Computed values

compound	symmetry	system	experimental value	functional	remark	result
Ti5NbN6	P-3m1	Hf substituting for Nb, 1 in 4	-	DFT (r2SCAN)	-	cell length a 3.017 Å; unit-cell edge length c 14.86 Å; average distance from the dopant site to its 6 nearest neighbors 2.195 Å; volumetric strain based on volume per atom 0.400 %
HfZrSiGeO8	#82	-	-	DFT (r2SCAN)	doubtful: it includes the strain energy of another functional's geometry	formation energy from the elements -3.14 eV per atom
YAgPb	#189	-	-	DFT-PBE	-	formation energy from the elements -0.41 eV per atom
TiO2-II (100) surface	#60	6.9 Å thin film	bulk TiO2 (anatase, I41/amd): smallest direct gap = 3.98 eV (experiment quoted from earlier work)	HSE03	-	theoretical lowest direct band-gap energy E_dir 3.727 eV
AgIn	#6	-	-	DFT (r2SCAN)	-	density of electronic states g(E) within roughly 0.4 eV on either side of the Fermi level 0.297 states/eV per atom
antifluorite K2O	Fm-3m	(110) surface, 11.2 Å film	-	r2SCAN+D3(BJ)-ATM	-	E_surf 0.49 J m-2
Zr3Cd	-	(111) thin film, thickness ~8 Å, Mg replacing the outermost Cd atoms	-	DFT-PBEsol	-	mean distance to the closest neighbouring atom 3.031 Å; separation of the outermost nuclei along the surface normal 5.350 Å; minimum distance d_min from a substitution site to any atom in the rest of the slab 3.109 Å
Ca6O4SeS	#164	neutral O monovacancy (site 2 of 2), 36-atom cell, chemical potentials of the pure elements	-	DFT (LDA)	doubtful: it includes the strain energy of another functional's geometry	ΔEf 6.91 eV
Cd2Zn2SnGeO8	#25	-	-	mBJ	-	CBM effective mass 0.31 m₀
PbSi2N4	#160	-	-	PET-MAD-S 1.6 (machine-learned potential)	-	formation energy from the elements -0.18 eV per atom
WTaS4	#187	Sb on the S site (next to 3 W), 1/16 substitution	-	PBE+D3(BJ)	doubtful	density of electronic states g(E) within roughly 0.4 eV on either side of the Fermi level 0.473 states/eV per atom
Au6Ag (001) surface	#12	19.1 Å thin film	-	DFT-PBEsol	-	E_surf 1.21 J m-2
HfO2	P42/nmc	(100) surface, 5.4 Å film	-	DFT-PBE	-	E_surf 1.70 J m-2
MgCdZnO3	#8	Ni on the Zn site, 1/6 substitution	-	r2SCAN+rVV10	doubtful: it includes the strain energy of another functional's geometry	energy of substitution 1.74 eV
ordered Ge0.5Si0.5O2	#14	Sb on the Si site, Sb doping level: 25%	-	DFT-PBE	-	cell length a 5.326 Å; cell parameter along the b axis 4.468 Å; unit-cell edge length c 5.326 Å; average distance from the dopant site to its 6 nearest neighbors 2.034 Å; volumetric strain based on volume per atom 8.739 %
L1₀-ordered AuAg (101) surface	-	7.2 Å thin film	-	DFT-PBE	-	E_surf 0.73 J m-2